Calculated properties

rev-vdW-DF2 predicts that a 2D sheet of monoclinic BiSbTe3 (No. 12) (1 layer) has a CBM depth below vacuum of 4.45 eV. DFT-PBEsol predicts that a neutral vacancy on the Si sublattice (VSi) in hexagonal ordered TiSi0.5Ge0.5 (No. 187) (36-atom cell) has an average nearest-neighbor outward relaxation at the defect site of -0.164 Å and a greatest distance moved by any host atom of 0.207 Å. DFT (r2SCAN) gives Zr2Co6Cu6P7 (Pm) a D(E) averaged from about 0.4 eV below to about 0.4 eV above EF of 0.469 states/eV per atom, a DOS spin polarization near EF of -7.89 % and a largest atomic spin magnetic moment of 0.939 μB. Experiment gives bulk AgGaSe2 (I-42d) a band gap of 1.76 eV (single crystal, 295 K, optical absorption edge). hybrid DFT (HSE06) gives the (110) surface of chalcopyrite AgGaSe2 (I-42d) (6.3 Å film) a computed minimum vertical band gap of 2.159 eV.